Calculated properties

Formula & Symmetry & experiment & Functional & Formation energy [eV/atom] \\
\hline
α-sodium alanate & - & formation enthalpy = -114 kJ/mol (298.15 K) & r2SCAN meta-GGA & -0.21 \\
Mo₆AgC & Cm, no. 8 & - & r2SCAN meta-GGA & 0.02 \\
FeCo₂Rh₃ & Cmmm, no. 65 & - & r2SCAN meta-GGA & -0.08 \\
Be3SiB2 & P42/nmc & - & r2SCAN meta-GGA & -0.06 \\
BaCaPtAs₂ & Cmc2₁, no. 36 & - & r2SCAN meta-GGA & -1.20 \\
CoC₄ & C2/m, no. 12 & - & r2SCAN+rVV10 & 0.54 \\
CuFe₃O₅ & P-62m, no. 189 & - & r2SCAN+U & -1.19 \\
ZnInTe & Amm2 & - & r2SCAN+rVV10 & -0.34 \\
Bi₈Ni₁₂O₃₇ & P23, no. 195 & - & r2SCAN meta-GGA & -1.01 \\
HfSnSe₃ & Pnma, no. 62 & - & r2SCAN meta-GGA & -1.12 \\
Ag₂IrWO₆ & P2₁/m, no. 11 & - & r2SCAN meta-GGA & -1.16 \\
NaI (sodium iodide) & P6₃/mmc, no. 194 & NaI (Fm-3m): formation enthalpy = -287.9 kJ/mol (298 K, thermochemical table) & r2SCAN meta-GGA & -1.47 \\
TaS3 & P21/m & - & r2SCAN+rVV10 & -0.96 \\
MgCu₂As₂ & P-3m1, no. 164 & - & r2SCAN+rVV10 & -0.19 \\
PrZn3MnN4 & P21/m & - & r2SCAN meta-GGA & -0.46 \\
Ca₇La₂TbYO₉ & Cmmm, no. 65 & - & r2SCAN0 & -2.85 \\
Co₃Ga₄ & P4/mmm, no. 123 & - & r2SCAN meta-GGA & -0.20 \\
In₂HfO₅ & C2/c, no. 15 & - & r2SCAN meta-GGA & -2.50 \\
CaCuO₂ & Cmmm, no. 65 & - & r2SCAN+U+rVV10 & -2.02 \\
CaZnSiP₂Te & R3m, no. 160 & - & r2SCAN meta-GGA & -0.55 \\
Ta₃WMn₄ & Im-3m, no. 229 & - & r2SCAN meta-GGA & -0.03 \\
BaZnSb2O5 & Pnma & - & r2SCAN meta-GGA & -1.84 \\
Cr₂GeTe₃ & P6₃/mmc, no. 194 & - & r2SCAN+rVV10 & -0.23 \\
PrPtPb & F-43m, no. 216 & - & r2SCAN meta-GGA & -0.90 \\